Calculated properties

rVV10 gives CdSn3O4 in I4mm a formation energy per atom of -1.30 eV per atom.
DFT (PBEsol) gives TaNb3Fe8 in R3m (magnetic ordering: ferromagnetic) a formation energy per atom of -0.21 eV per atom.
PBEsol+D3(BJ) predicts that BaSrZnP2 in Cmc21 (remark: doubtful: it includes the strain energy of another functional's geometry) has a formation energy per atom of -0.96 eV per atom.
DFT (r2SCAN) gives YPS in Pnma a formation energy per atom of -1.80 eV per atom.
hybrid DFT (HSE06) gives Ni2S3 in R-3 (remark: doubtful: it includes the strain energy of another functional's geometry) a formation energy per atom of -0.27 eV per atom.
DFT (r2SCAN) predicts that Ti5Ru7 in P-3m1 (remark: doubtful: it includes the strain energy of another functional's geometry) has a formation energy per atom of -0.31 eV per atom.
DFT (r2SCAN) predicts that Fe3As in P63/mmc has a formation energy per atom of -0.03 eV per atom.
r2SCAN+D3(BJ) predicts that TaNb5C3Se6 in Cm has a formation energy per atom of -0.93 eV per atom.
When Pt2Al (Pmma) is measured, the formation enthalpy is -264 kJ/mol, or -0.9121 eV/atom (quoted from the de Boer 1988 and Pretorius 1991 compilations). DFT (LDA) predicts that Pt2Al in P63/mmc has a formation energy per atom of -0.83 eV per atom.
DFT (PBEsol) gives Cs2PdF6 in Fm-3m a formation energy per atom of -2.17 eV per atom.
optB88-vdW gives HfRu5Si4 in P4/mmm (remark: doubtful: it includes the strain energy of another functional's geometry) a formation energy per atom of -0.46 eV per atom.
Experimentally, SrO (Fm-3m) has a formation enthalpy of -592 kJ/mol (298 K, Kubaschewski thermochemical tables). DFT (PBEsol) predicts that SrO in P63/mmc has a formation energy per atom of -2.76 eV per atom.
SOGGA predicts that MnFe4Ni15 in P4/mmm (remark: doubtful: it includes the strain energy of another functional's geometry) has a formation energy per atom of -0.08 eV per atom.
HSE06+D3(BJ) gives In2Al2STe3 in P3m1 (remark: doubtful: it includes the strain energy of another functional's geometry) a formation energy per atom of -0.43 eV per atom.
hybrid DFT (HSE06) gives CuH2OCl in Pmma (remark: doubtful: it relaxed to a cell whose proportions differ from the given one's by over 8%) a formation energy per atom of -0.79 eV per atom.
DFT (r2SCAN) gives Fe4Al3 in I4/mmm a formation energy per atom of -0.20 eV per atom.
RPA@r2SCAN gives MgGaF5 in P-1 (remark: doubtful: it includes the strain energy of another functional's geometry) a formation energy per atom of -3.07 eV per atom.
GAM gives FeTl5Cd in Ama2 (remark: doubtful: it includes the strain energy of another functional's geometry) a formation energy per atom of 0.45 eV per atom.
LAK predicts that InAl3PBi3 in Pmm2 (remark: doubtful: it includes the strain energy of another functional's geometry) has a formation energy per atom of -0.06 eV per atom.
LAK gives Zr4TaN4 in I4/m (remark: doubtful: it includes the strain energy of another functional's geometry) a formation energy per atom of -1.56 eV per atom.
rSCAN gives RuPtCu2Al2 in Fmm2 (remark: doubtful: it includes the strain energy of another functional's geometry) a formation energy per atom of -0.12 eV per atom.
optB88-vdW gives NaPbLaBr6 in P3 (remark: doubtful: it includes the strain energy of another functional's geometry) a formation energy per atom of -2.13 eV per atom.
DFT (LDA) predicts that UCo4In in F-43m has a formation energy per atom of -0.12 eV per atom.
MS1 gives CaRuO4 in I41/a (remark: not the ground state; doubtful: it includes the strain energy of another functional's geometry) a formation energy per atom of -1.71 eV per atom.